Calculated properties

* trigonal MoCl6 [P-31m, trigonal], at 1 GPa: HSE06+D3 volume change -9.641 %
* trigonal Hf2Nb2CN [P3m1, trigonal]: MACE-MPA-0 (machine-learned potential) enthalpy of formation -0.84 eV atom⁻¹
* tetragonal Sr2CdPBi [P4/mmm, tetragonal]: r2SCAN meta-GGA density of electronic states g(E) within roughly 0.2 eV on either side of the Fermi level 0.213 states/eV per atom
* hexagonal Co7Pd [P-6m2, hexagonal], (10-10) biaxial strain, ε∥ = +1%, ε⊥ = 0: r2SCAN meta-GGA density of electronic states g(E) within roughly 0.2 eV on either side of the Fermi level 0.790 states/eV per atom, near-EF spin polarization -68.42 %, largest local magnetic moment (spin contribution) 1.911 μB
* SrCuSCl [P4/nmm]: DFT (PBEsol) enthalpy of formation -1.42 eV atom⁻¹
* tetragonal Fe5Si2Ge [I4/mmm, tetragonal]: rMS-RPBEl calculated band-gap energy 0.00 eV
* cubic Au2CoSn [F-43m, cubic]: DFT (PBEsol) theoretical density 14.38 g/cc, average distance from each atom to its closest neighbor 2.778 angstrom, a 6.415 angstrom, min. NN distance for Au 2.778 angstrom
* trigonal RhSn4 [P3121, trigonal], -1% (11-20) biaxial strain: r2SCAN meta-GGA strain perpendicular to the (11-20) plane 0.871 %
* monoclinic Na2YSbO4 [P2/m, monoclinic]: MACE-MPA-0 (machine-learned potential) bulk modulus 74 GPa
* trigonal Ce2AgAuSi2 [P3m1, trigonal]: DFT (PBEsol) a 4.323 angstrom, lattice constant c 7.836 angstrom, theoretical density 8.397 g/cc, average distance from each atom to its closest neighbor 2.719 angstrom, shortest Au nearest-neighbour distance 2.496 angstrom, maximum first-shell bond length around gold 2.496 angstrom
* tetragonal La10Ag8ZnCu [I4/mmm, tetragonal]: BEEF-vdW calculated band-gap energy 0.00 eV
* hexagonal Sc3IrCu2Al3 [P-62m, hexagonal]: DFT (PBEsol) average volume per atom 16.7 A^3/atom
* orthorhombic CrMnSb2O8 [Cmmm, orthorhombic]: DFT-LDA magnetization M 0.56 μB/atom
* monoclinic Na2LaSbSe4 [P2/m, monoclinic]: PET-MAD-S 1.6 (machine-learned potential) (remark: without LO-TO splitting) top zone-centre optical mode 186 cm^-1
* Na4ZnAs2 [R-3m]: SOGGA directionally averaged hole effective mass (harmonic mean) 0.650 m₀
* hexagonal close-packed Rh: r2SCAN+rVV10 density of electronic states g(E) within roughly 0.2 eV on either side of the Fermi level 1.608 states/eV per atom
* monoclinic Sc6AsP2Sb3 [C2/m, monoclinic], (010) biaxial strain, ε∥ = -1.5%, ε⊥ = 0: SevenNet-l3i5 (machine-learned potential) E_strained − E_unstrained 5.763 meV/atom, direction-averaged in-plane stress σip (positive for tension) -2.849 GPa
* tetragonal Zr2W3TiC6 [P4mm, tetragonal]: r2SCAN meta-GGA enthalpy of formation -0.40 eV atom⁻¹
* ZnGa3AsTe4 [P1]: DFT (PBEsol) enthalpy of formation -0.31 eV atom⁻¹
* V2MoIr9 [P4/mmm]: r2SCAN meta-GGA density of electronic states g(E) within roughly 0.4 eV on either side of the Fermi level 0.673 states/eV per atom, G_Hill 233.0 GPa, Hill Young's modulus EH 572.6 GPa, c11 593.1 GPa, c12 232.8 GPa, c13 229.5 GPa
* inverse perovskite Ti3InN, -1.6% [001] uniaxial strain: r2SCAN meta-GGA theoretical density 6.145 g/cc, average distance from each atom to its closest neighbor 2.260 angstrom, shortest In nearest-neighbour distance 2.951 angstrom, maximum first-shell bond length around indium 2.989 angstrom, average transverse strain 0.931 %; vs measured: unstrained Ti3InN (cubic, Pm-3m): density = 6.15 g/cm³ (X-ray density)
* Cs2BaPb2Te4 [C2/m], +3.6% shear strain between [001] and [010]: HSE06 hybrid DFT calculated band-gap energy 1.38 eV
* hexagonal Ag6ZnGa [P-6m2, hexagonal], at 6 GPa: r2SCAN meta-GGA volume change -5.000 %
* tetragonal Ta4Pd [I4/m, tetragonal]: SevenNet-0 (machine-learned potential) (remark: doubtful: it relaxed to a cell whose proportions differ from the given one's by over 8%) enthalpy of formation -0.17 eV atom⁻¹
* orthorhombic VTe [Cmcm, orthorhombic], +2.4% [100] uniaxial strain: SevenNet-0 (machine-learned potential) (remark: doubtful: it relaxed to a cell whose proportions differ from the given one's by over 8%) average volume per atom 22.1 A^3/atom; vs measured: unstrained VTe (P63/mmc): volume = 20.61 Å³/atom (diffraction)
* WTi3S7Te [Pm]: DFT-LDA density of electronic states g(E) within roughly 0.4 eV on either side of the Fermi level 0.586 states/eV per atom
* monoclinic KBi2NbO6 [C2/m, monoclinic]: SevenNet-0 (machine-learned potential) lowest zone-centre optic mode frequency (negative when imaginary) -41.15 cm^-1
* MgCrF5 [C2/c], spins parallel: r2SCANh largest local magnetic moment (spin contribution) 2.854 μB
* cubic CS2 [Pa-3, cubic]: rev-vdW-DF2 calculated band-gap energy 3.04 eV
* MgCdZn4Te6 [P3m1]: DFT-LDA directionally averaged hole effective mass (harmonic mean) 0.287 m₀
* monoclinic InTaO4, +1% (001) biaxial strain: CAM-B3LYP calculated band-gap energy 8.42 eV
* β-quartz SiO2, -1.6% [0001] uniaxial strain: r2SCAN meta-GGA electron effective mass m* 0.53 m₀; vs measured: SiO2 (amorphous): electron mass = 0.5 m_e (film, tunnelling effective mass, thermally grown thin oxide, Fowler-Nordheim tunnelling)